Computed values

formula	symmetry	case	method	remark	volume per atom [Å3/atom]	measured
Pd2 Zn1 Zr1	P6$_3$/mmc	-	HSE06	-	17.0	-
Li2 Sb1 Tl1	Fm$\bar{3}$m	-	LDA	-	20.0	-
Br2 Cl6 I3 Sb1	P$\bar{1}$	under 4.5 GPa	r2SCAN+D3(BJ)	-	26.4	-
Na3MnH6	R-3	-1.2% biaxial strain in the (11-20) plane	HSEsol	-	10.3	-
Co4 Ge3 La2 Si1	Amm2	-	PBEsol	doubtful: it relaxed to a cell whose proportions differ from the given one's by over 8%	16.3	-
Cl4 K1 Rb1 Tl2	P2/m	-	PBEsol	-	32.3	-
Sr6Pb2SO	Fm-3m	-	r2SCAN	-	31.6	-
Ga2 Hf1 Ni4 Y1	P$\bar{6}$m2	-	PBEsol	-	14.9	-
La1 Pt2 Sb2 Sr1	P$\bar{3}$m1	-	PBEsol	-	25.6	-
Cu1 O3 Sr2	Immm	-1% [001] uniaxial strain	r2SCAN	-	14.4	unstrained Cu1 O3 Sr2 (Immm): volume 14.54 Å³/atom (diffraction)
Sc4Se3STe2	C2	-	HSE06	-	26.5	-
As2 K1 Mg2 Na1	P4mm	-	PBE0	-	25.1	-
CuAl2-type FeGe$_2$	-	-1.6% [001] uniaxial strain	PET-OMat-S (machine-learned potential)	-	14.4	-
Lu2 O6 Sc1 Sn3	C2/m	-	r2SCAN	-	16.0	-
NaCl-type LaO	-	biaxial ε$_∥$ = -1.5%, (001) plane	LAK	-	17.4	-
As1 Ba2 Br2 Sb1 Sr2	P2/m	-	PBEsol	-	36.7	-
Cu4 Ti3	I4/mmm	+1% [001] uniaxial strain	PBEsol	-	13.5	unstrained Cu4 Ti3 (I4/mmm): volume 13.86 Å³/atom (diffraction)
rock salt SrO	Fm$\bar{3}$m	-	AM05	-	16.9	volume 17.01 Å³/atom (diffraction)
Ga3 In1 Sb4	R3m	-	optB86b-vdW	-	30.8	-
Sr2Lu2Cu2Se3S3	Cm	-	HSE06	-	22.6	-
Mg6CuGa2	P-62m	-	PBEsol	-	18.8	-
Mg1 Pt2 Zn3	P6/mmm	-	mBEEF	-	15.8	-
Al3 Nb1	P4/mmm	-	PBEsol	-	16.4	-
In1 Li1 Pt1 Zr1	F$\bar{4}$3m	biaxial ε$_∥$ = +2%, (001) plane	MACE-MPA-0 (machine-learned potential)	-	17.8	-